First-principles data

According to HSE06, orthorhombic ordered TlAuSe1.5S0.5 (space group Amm2) (remark: doubtful) has a calculated lowest direct band-gap energy E_dir of 1.159 eV.
According to HISS, trigonal ordered Si0.5Sn0.5 (space group P3m1) (+2.4% isotropic strain within the (10-10) plane) has a calculated band-gap energy of 0.00 eV.
According to HSE06, trigonal BaScHg2Al2 (space group P-3m1) has a calculated band-gap energy of 0.00 eV.
According to r²SCAN, Mg4NbBiN6 (space group Cm) has a calculated density of 4.840 g/cm3, an average nearest-neighbor distance ⟨dNN⟩ of 2.019 Å, an a of 5.962 Å, a cell length b of 10.25 Å, a unit-cell edge length c of 5.424 Å and an interaxial angle β in the conventional cell of 90.26 degrees.
Measurements on unstrained HfN (Fm-3m) find a resistivity of 33 μΩ cm (295 K, handbook value). At the PBEsol level, rock-salt HfN (space group Fm-3m) (+2% biaxial strain in the (111) plane, other dimensions held) shows a basal-plane ρe-ph at room temperature of 13.32 μΩ·cm, a phonon-limited electrical resistivity ρc at room temperature of 13.42 μΩ·cm, an electron-phonon coupling constant λ of 0.786 and an electron mean free path λ (300 K) of 5.195 nm.
At the r²SCAN level, cubic Cu3Ti (space group Fm-3m) shows a volume of 12.7 Å3/atom.
At the r²SCAN level, rhombohedral ordered Ca2AsBr0.5I0.5 (space group R-3m) (+3% [11-20]/[1-100] shear strain) shows an E_strained − E_unstrained of 2.158 meV/atom and a τ of 0.777 GPa.
According to PBEsol, tetragonal K2CsSbO4 (space group I-4) has a conduction-band effective mass of 0.46 m₀.
According to PET-MAD-S 1.6 (machine-learned potential), tetragonal ordered IrIn0.2Al0.8 (space group P4/mmm) (remark: without LO-TO splitting) has a highest-frequency Γ mode without LO–TO splitting of 435 cm⁻¹.
At the HISS+SOC level, monoclinic Sn3Si5GeC3 (space group Cm) (-3% isotropic strain within the (001) plane) shows a calculated lowest direct band-gap energy E_dir of 0.690 eV, an E_strained − E_unstrained of 30.32 meV/atom and an average in-plane stress (tensile positive) of -9.476 GPa.
According to PBEsol, tetragonal BaAu2GaGe (space group I-4m2) has a volume of 22.4 Å3/atom.
According to HSE06, MgTa2C (space group R-3m) has a calculated band-gap energy of 0.00 eV.
At the HISS level, Sr4GeTeI2 (space group P2/m) shows a calculated band-gap energy of 0.78 eV.
At the PET-OMAD-S (machine-learned potential) level, tetragonal NaGaSiO4 (space group I-4) shows a volume of 13.6 Å3/atom.
At the MACE-MPA-0 (machine-learned potential) level, trigonal MgCdZnO3 (space group P3m1) shows a ΔHf of -1.79 eV/atom.
According to r²SCAN, trigonal InGa3Al2P6 (space group P3m1) has a volume of 21.2 Å3/atom.
According to r²SCAN, trigonal Ca3SrTaNbO9 (space group P3m1) (remark: doubtful) has a directional harmonic mean hole mass ⟨1/mh*⟩⁻¹ of 1.915 m₀.
According to HSE06+BSE, trigonal LiTlZrF6 (space group P312) (+1.5% isotropic strain within the (0001) plane) has an Eb (lowest direct exciton) of 2.048 eV, an energy of the lowest optically active exciton of 5.006 eV and a n(589 nm) with excitonic effects of 1.690.
When unstrained BN (P-6m2) is measured, the optical gap is 6.04 eV (deep-UV cryogenic micro-photoluminescence of the exciton). According to LDA, hexagonal BN (boron nitride) (space group P-6m2) (under uniaxial strain of +1% in the [0001] direction) has a calculated band-gap energy of 4.20 eV.
At the LDA level, orthorhombic BSeCl (space group Amm2) (under uniaxial strain of +2% in the [010] direction) shows a softest optical mode frequency at q = 0 (negative if unstable) of 55.61 cm⁻¹.
At the LDA level, NbWSSe3 (space group P3m1) (-0.8% biaxial strain in the (0001) plane) shows a calculated band-gap energy of 0.00 eV.
According to vdW-DF2, cubic Cs3SO4H (space group P-43m) has a volume of 24.1 Å3/atom.
At the MS-B86bl level, tetragonal YZr2Rh3 (space group P4/mmm) (remark: doubtful) shows a density of states within about 0.2 eV of the Fermi energy of 0.878 states/eV per atom.
According to SCAN, tetragonal Ni2ZrGe2 (space group I4/mmm) has a ΔHf of -0.66 eV/atom.